Relaxed structures from a DFT study of N on Te's site in Te (P3121)

They can include metastable forms and reference structures, such as a clean host or a free molecule. Learned potentials proposed many of the starting structures, and made any amorphous part.

A periodic cell (NTe53, charge +1), relaxed in r2SCAN+rVV10 with forces of up to 0.31 eV/Å left:
54
Lattice="-13.4167 0 0 -6.7084 -11.6192 0 -6.7084 3.8731 11.8911" pbc="T T T"
Te -18.389 -8.783 0.019
Te -14.065 -8.808 0.019
Te -11.833 -4.991 0.022
Te -7.308 -4.98 0.028
Te -16.261 -4.917 0.048
Te -5.129 -1.092 0.014
Te -9.785 -1.057 0.072
Te -13.209 -0.947 0.193
N -11.473 -0.444 1.016
Te -12.254 -7.761 1.987
Te -7.764 -7.774 1.966
Te -16.663 -7.69 2.031
Te -9.998 -3.966 1.98
Te -14.474 -3.886 2.019
Te -5.527 -3.856 2.008
Te -3.366 -0.009 1.975
Te -7.965 0.041 2.065
Te -9.514 -6.672 3.861
Te -11.705 -2.838 3.902
Te -5.119 1.01 3.936
Te -13.983 -6.705 3.954
Te -18.45 -6.644 3.953
Te -16.239 -2.809 3.952
Te -7.312 -2.841 3.955
Te -9.719 1.055 3.962
Te -14.28 1.239 4.33
Te -22.927 -8.896 5.908
Te -14.061 -8.851 5.924
Te -11.791 -4.903 5.919
Te -18.463 -8.702 6.041
Te -20.728 -4.932 5.968
Te -16.255 -4.899 5.957
Te -18.523 -1.094 5.953
Te -14.047 -0.972 6.048
Te -9.601 -1.022 6.013
Te -12.205 -7.82 7.846
Te -18.953 -3.855 7.948
Te -14.471 -3.851 7.934
Te -9.973 -3.875 7.932
Te -16.709 -0.038 7.902
Te -21.123 -7.758 8.01
Te -16.674 -7.695 7.983
Te -12.177 0.036 7.993
Te -7.788 0.049 7.961
Te -22.97 -6.662 9.846
Te -18.518 -6.702 9.905
Te -11.744 -2.851 9.925
Te -20.731 -2.822 9.892
Te -16.231 -2.811 9.868
Te -18.53 1.035 9.907
Te -14.026 0.992 9.943
Te -13.81 -6.788 9.989
Te -9.49 1.091 9.966
Te -16.245 -4.954 11.866
